First-principles data

[r²SCAN+D3(BJ)] 3R-MoS2 [R3m]: lattice constant a = 3.171 Å, unit cell dimension c = 18.41 Å; vs expt.: a = 3.164 Å (3R)
[r²SCAN+rVV10] orthorhombic Mo2STe3 [Imm2, orthorhombic], Bi incorporated on the Te sublattice (site 3 of 3), 16.7% Bi doping: lattice constant a = 3.400 Å, b-axis lattice constant = 28.90 Å, unit cell dimension c = 5.920 Å, average distance from the dopant site to its 3 nearest neighbors = 2.899 Å, ΔV/V (per-atom volumes) = 0.609 %
[GGA-PBEsol] wollastonite (calcium metasilicate) [P-1, triclinic], In incorporated on the Si sublattice (site 2 of 3), on 1 of 6 sublattice sites: lattice constant a = 7.193 Å, b-axis lattice constant = 7.408 Å, unit cell dimension c = 8.091 Å, average distance from the dopant site to its 4 nearest neighbors = 2.014 Å, ΔV/V (per-atom volumes) = 4.967 %
[GGA-PBEsol] trigonal MgZn3O4 [P3m1, trigonal], P incorporated on the O sublattice (site 2 of 4), on 1 of 16 sublattice sites: lattice constant a = 3.271 Å, unit cell dimension c = 10.57 Å, average distance from the dopant site to its 4 nearest neighbors = 2.224 Å, ΔV/V (per-atom volumes) = 3.523 %
[GGA-PBEsol] orthorhombic InGa3N4 [Pmn21, orthorhombic], Sn incorporated on the Ga sublattice (site 3 of 3), 16.7% Sn doping: lattice constant a = 3.306 Å, b-axis lattice constant = 11.58 Å, unit cell dimension c = 5.419 Å, average distance from the dopant site to its 4 nearest neighbors = 2.115 Å, ΔV/V (per-atom volumes) = 5.452 %
[GGA-PBE] half-Heusler NiMnSb [F-43m], Au substituting for Ni, 1 in 8: lattice constant a = 5.980 Å, average distance from the dopant site to its 8 nearest neighbors = 2.717 Å, ΔV/V (per-atom volumes) = 3.650 %
[GGA-PBEsol] TiSb2 [I4/mcm]: lattice constant a = 6.642 Å, unit cell dimension c = 5.704 Å, density ρ = 7.692 g/cc, average distance from each atom to its closest neighbor = 2.868 Å, minimum atomic pair distance r_min = 2.852 Å; vs expt.: a = 6.66, c = 5.81 Å (CuAl2 type)
[GGA-PBE] RbLaS2 [R-3m], under -2% of biaxial strain in the (0001) plane: lattice constant a = 4.238 Å, unit cell dimension c = 23.38 Å; vs expt.: unstrained RbLaS2 (R-3m): a = 4.292, c = 22.89 Å (Guinier powder diffraction)